{"formula": "ordered Hf0.6Zr0.4C", "sg": "R-3m, rhombohedral", "xc": "PW91", "N(E) within ~0.2 eV of EF [states/eV per atom]": 0.145}
{"formula": "Mo2S2SeTe", "sg": "P3m1, trigonal", "case": "-3% biaxial strain in the (0001) plane", "xc": "PBE+D3(BJ)", "energy relative to the unstrained structure [meV per atom]": 27.70, "average in-plane stress (tensile positive) [GPa]": -7.903}
{"formula": "GaInO3", "sg": "R3c, rhombohedral", "experimental value": "GaInO3 (P63/mmc): volume = 11.42 Å³/atom (diffraction)", "xc": "DFT (PBE)", "cell volume per atom [Å³/atom]": 11.5}
{"formula": "Co7Ni", "sg": "Pmm2, orthorhombic", "case": "-0.75% biaxial strain in the (001) plane", "xc": "MEAM (force field)", "energy relative to the unstrained structure [meV per atom]": 1.368, "average in-plane stress (tensile positive) [GPa]": -2.683}
{"formula": "YVAl6", "sg": "Cmmm, orthorhombic", "case": "Amm2 order with 80% unlike pairs", "xc": "PET-OMAD-S (machine-learned potential)", "incompressibility [GPa]": 94}
{"formula": "ordered W0.5Mo0.5", "sg": "Imma, orthorhombic", "case": "-1.2% uniaxial strain along [010]", "xc": "PET-MAD-S 1.6 (machine-learned potential)", "cell volume per atom [Å³/atom]": 15.8}
{"formula": "ordered GaSb0.75As0.25", "sg": "P-43m, cubic", "xc": "revPBE", "remark": "doubtful", "N(E) within ~0.2 eV of EF [states/eV per atom]": 0.017}
{"formula": "Pb2SSe", "sg": "P4/mmm", "xc": "DFT (PBE)", "cell volume per atom [Å³/atom]": 28.5}
{"formula": "YScInN3", "sg": "Cm, monoclinic", "xc": "DFT (PBEsol)", "cell volume per atom [Å³/atom]": 12.7}
{"formula": "half-Heusler TaFeSb", "sg": "F-43m", "xc": "r2SCAN+rVV10", "electron effective mass m* [m_e]": 0.35}
{"formula": "cubic perovskite PbSnO3", "sg": "Pm-3m, cubic", "case": "+2% uniaxial strain along [001]", "experimental value": "unstrained PbSnO3 (Fd-3m): band gap = 2.8 eV (powder, UV-vis diffuse reflectance)", "xc": "GW (G0W0 from PBE)", "calculated min. direct gap [eV]": 3.723}
{"formula": "TaCoCu", "sg": "Cmcm", "case": "+1.5% shear strain between [001] and [010]", "xc": "DFT (PBEsol)", "net spin moment [μB per atom]": 0.18}
{"formula": "Hf2VCN2", "sg": "Imm2, orthorhombic", "case": "-3% biaxial strain in the (010) plane", "xc": "DFT (PBEsol)", "remark": "not the ground state; doubtful", "N(E) within ~0.2 eV of EF [states/eV per atom]": 0.470, "energy relative to the unstrained structure [meV per atom]": 42.75, "average in-plane stress (tensile positive) [GPa]": -22.76}
{"formula": "Sr2SnNbO6", "sg": "P4/mmm, tetragonal", "xc": "r2SCAN+rVV10", "N(E) within ~0.2 eV of EF [states/eV per atom]": 0.347}
{"formula": "YZnGaO4", "sg": "R3m, rhombohedral", "case": "-1.6% biaxial strain in the (10-10) plane", "xc": "BLYP", "electron effective mass m* [m_e]": 0.38}
{"formula": "SnTi3S8", "sg": "P-4, tetragonal", "xc": "SevenNet-0 (machine-learned potential)", "minimum optical phonon frequency ω_min at the Γ point (imaginary modes negative) [cm-1]": 32.91}
{"formula": "NaLiIn2Se4", "sg": "C222_1, orthorhombic", "xc": "DFT (r2SCAN)", "formation energy [eV per atom]": -0.99}
{"formula": "ordered CdSe0.5Te0.5", "sg": "P-4m2, tetragonal", "case": "-2.4% biaxial strain in the (001) plane, other dimensions held", "xc": "HSE06@PBE", "calculated min. direct gap [eV]": 1.292}
{"formula": "W2TeO9", "sg": "Cmmm, orthorhombic", "case": "-1.2% uniaxial strain along [100]", "xc": "HSE06@PBE", "calculated min. direct gap [eV]": 3.103}
{"formula": "NaBr2Cl", "sg": "P4/mmm, tetragonal", "xc": "DFT (PBEsol)", "formation energy [eV per atom]": -0.95}
{"formula": "CdZn5O6", "sg": "P3m1, trigonal", "case": "-1% biaxial strain in the (0001) plane", "xc": "MACE-MPA-0 (machine-learned potential)", "cell volume per atom [Å³/atom]": 13.0}
{"formula": "BaPbZrHfO6", "sg": "Pmm2", "xc": "HSEsol", "calculated Eg [eV]": 4.59}
{"formula": "CdCo2Zn7O10", "sg": "P3m1", "xc": "PBE+U", "cell volume per atom [Å³/atom]": 12.8}
{"formula": "LaAlO3", "sg": "I4/mcm", "experimental value": "LaAlO3 (Pm-3m): volume = 11.11 Å³/atom (diffraction)", "xc": "DFT (r2SCAN)", "cell volume per atom [Å³/atom]": 10.9}